When Sc₂Ag₃Sb₃ [Im-3m] is calculated with r²SCAN+rVV10, the magnetization M is 0.00 Bohr magnetons per atom. We ran r²SCAN on Lu₂RuO₆ [C2/c] and found that its magnetization M is 0.00 Bohr magnetons per atom. In the lab, MnFe4B2P (alloy, tetragonal Cr5B3 type, I4/mcm) shows a saturation moment per atom of 0.9387 μB (5 K, SQUID magnetometry). When MnFe₄B₂P [I4/mcm] is calculated with r²SCAN, the magnetization M is 1.40 Bohr magnetons per atom. We ran r²SCAN on MgTi₂O₅ [C2/m] and found that its magnetization M is 0.00 Bohr magnetons per atom. We ran r²SCAN+U+rVV10 on FeGeF7 [P21/m] and found that its magnetization M is 0.00 Bohr magnetons per atom. We ran r²SCAN on LiY [Fd-3m] and found that its magnetization M is 0.00 Bohr magnetons per atom. We ran r²SCAN on La2AlO4 [P21/c] (remark: the magnetic order is undecided) and found that its magnetization M is 0.14 Bohr magnetons per atom. We ran HSE on CuMn₂(PO₄)₃ [P-1] and found that its magnetization M is 0.00 Bohr magnetons per atom. When MoP₂O₆ [P2₁/m] is calculated with r²SCAN, the magnetization M is 0.00 Bohr magnetons per atom. We ran r²SCAN on Ba₅SrAuScHf₂Ti₂O₁₈ [Cm] and found that its magnetization M is 0.00 Bohr magnetons per atom. We ran r²SCAN on Sm₄EuNi₃C [Pmmn] (remark: 4f moments left out; the magnetic order is undecided) and found that its magnetization M is 0.90 Bohr magnetons per atom. We ran r²SCAN+U on InTiF4 [C2/c] (remark: the magnetic order is undecided) and found that its magnetization M is 0.17 Bohr magnetons per atom.